Calculated properties

With r²SCAN+SOC, we obtain for Ti2Se [P63/mmc, hexagonal] an average volume per atom of 17.5 Å3/atom. In experiments on Ti2Se (Pnnm), the volume is 16.46 Å³/atom (diffraction).
With HSE06, we obtain for NiLaSi2 [R-3m, rhombohedral] a N(E) within ~0.2 eV of EF of 0.306 states/eV per atom and an average vF of 6.841 10⁵ m/s.
With r²SCAN+D3(BJ), we obtain for Ag2N2C2SO [Pm, monoclinic] an average volume per atom of 16.5 Å3/atom.
With SG4, we obtain for Sb4BNAs4 [I-4, tetragonal] a formation enthalpy of 0.26 eV/atom.
Calculations on MoWSi2C4 [P3m1] with HSE06 yield a N(E) within ~0.2 eV of EF of 0.262 states/eV per atom.
Calculations on InPd2 [P-1, triclinic] with r2SCAN yield an a-axis length of 4.132 Å, a lattice constant b of 4.803 Å, a length of lattice vector c of 5.669 Å, a mass density of 11.00 g/cc, a mean NN distance of 2.757 Å and an average bond length from Pd to its 12 closest atoms of 2.860 Å.
Calculations on Ti3O [R-3c, rhombohedral] with GFN1-xTB (tight binding) yield a min. optical phonon freq. at Γ (imag. as negative) of 114.4 cm⁻¹.
Calculations on SnMnLi2Se4 [I-4, tetragonal] (+1.5% (001) biaxial strain) with SCAN yield a largest on-site spin moment of 4.395 μB.